tetragonal LaCu5F8 (lanthanum copper fluoride) (space group I-4m2) | DFT-PBEsol (remark: without LO-TO splitting) | highest-frequency Γ mode without LO–TO splitting 538 cm⁻¹
rhombohedral TiNb2B6 (titanium niobium boride) (space group R-3m) | PET-OMAD-S (machine-learned potential) (remark: without LO-TO splitting) | highest-frequency Γ mode without LO–TO splitting 827 cm⁻¹
rhombohedral MoRu4Co intermetallic (space group R3), +1.6% biaxial strain in the (0001) plane, other dimensions held | PET-OMat-S (machine-learned potential) (remark: without LO-TO splitting) | highest-frequency Γ mode without LO–TO splitting 215 cm⁻¹
Mg2BeZnSe4 (space group I-42m) | DFT-HSE06 (remark: without LO-TO splitting) | highest-frequency Γ mode without LO–TO splitting 462 cm⁻¹
LiCdAs (space group R-3m) | rVV10 (remark: without LO-TO splitting) | highest-frequency Γ mode without LO–TO splitting 309 cm⁻¹
tetragonal Cs2TiBr5I (space group I4mm), +0.5% biaxial strain in the (110) plane | DFT-PBEsol (remark: without LO-TO splitting) | highest-frequency Γ mode without LO–TO splitting 253 cm⁻¹
tetragonal Sc2AlN3 (scandium aluminum nitride) (space group I4/mmm) | DFT-r2SCAN (remark: without LO-TO splitting) | highest-frequency Γ mode without LO–TO splitting 740 cm⁻¹
Ga3B4P7 (space group I-4m2), at 6 GPa | MACE-MPA-0 (machine-learned potential) (remark: without LO-TO splitting) | highest-frequency Γ mode without LO–TO splitting 542 cm⁻¹
rhombohedral In3Ga2P4Sb (space group R3m), +0.8% biaxial strain in the (0001) plane | PET-OMAD-S (machine-learned potential) (remark: without LO-TO splitting) | highest-frequency Γ mode without LO–TO splitting 346 cm⁻¹
rhombohedral In3Ga2AsSb4 (space group R3m) | DFT-r2SCAN (remark: without LO-TO splitting) | highest-frequency Γ mode without LO–TO splitting 243 cm⁻¹
Mg2SiO4 (space group Imma) | DFT-r2SCAN (remark: without LO-TO splitting) | highest-frequency Γ mode without LO–TO splitting 781 cm⁻¹ [experiment: Mg2SiO4 (spinel, Fd-3m): highest zone-centre phonon 837 cm⁻¹ (powder, micro-Raman)]
rhombohedral ordered GeS0.5Te0.5 (space group R3m), at 2 GPa | r2SCAN+rVV10 (remark: without LO-TO splitting) | highest-frequency Γ mode without LO–TO splitting 230 cm⁻¹
monoclinic Cu2MnSnSSe3 (space group Cm) | DFT-PBEsol (remark: without LO-TO splitting) | highest-frequency Γ mode without LO–TO splitting 308 cm⁻¹
tetragonal ordered Cd0.25Zn0.75O (space group P-4m2), -1% uniaxial strain along [001] | DFT-HSE06 (remark: without LO-TO splitting) | highest-frequency Γ mode without LO–TO splitting 545 cm⁻¹
Hf2CSn MAX phase, +4.5% shear strain between [1-100] and [0001] | PET-OMat-S (machine-learned potential) (remark: without LO-TO splitting) | highest-frequency Γ mode without LO–TO splitting 599 cm⁻¹
cubic RuCuAl6 intermetallic (space group Fm-3m) | DFT-PBEsol (remark: without LO-TO splitting) | highest-frequency Γ mode without LO–TO splitting 392 cm⁻¹
Ag3SO4F (space group P-43m), -1% uniaxial strain along [110] | DFT-PBEsol (remark: without LO-TO splitting) | highest-frequency Γ mode without LO–TO splitting 1026 cm⁻¹
monoclinic MgCd2SeSTe (space group Cm), +3% biaxial strain in the (001) plane, other dimensions held | DFT-PBEsol (remark: without LO-TO splitting) | highest-frequency Γ mode without LO–TO splitting 294 cm⁻¹
trigonal ZrFe5O3 (zirconium iron oxide) (space group P31m) | DFT-r2SCAN (remark: without LO-TO splitting) | highest-frequency Γ mode without LO–TO splitting 549 cm⁻¹
tetragonal CsMg4PAs2 (space group P4/mmm) | DFT-r2SCAN (remark: without LO-TO splitting) | highest-frequency Γ mode without LO–TO splitting 324 cm⁻¹
monoclinic Sc2Si2O7 (space group P21/c), on the lattice of Y2Si2O7 | DFT-PBEsol (remark: without LO-TO splitting) | highest-frequency Γ mode without LO–TO splitting 1096 cm⁻¹
rhombohedral ZrSe2 (zirconium selenide) (space group R-3m) | rVV10 (remark: without LO-TO splitting) | highest-frequency Γ mode without LO–TO splitting 246 cm⁻¹
tetragonal Mg4LaAg intermetallic (space group P4/mmm), on the lattice of Mg4ScAg | DFT-PBEsol (remark: without LO-TO splitting) | highest-frequency Γ mode without LO–TO splitting 282 cm⁻¹
cubic LaYCuZn intermetallic (space group F-43m) | PET-OMat-S (machine-learned potential) (remark: without LO-TO splitting) | highest-frequency Γ mode without LO–TO splitting 131 cm⁻¹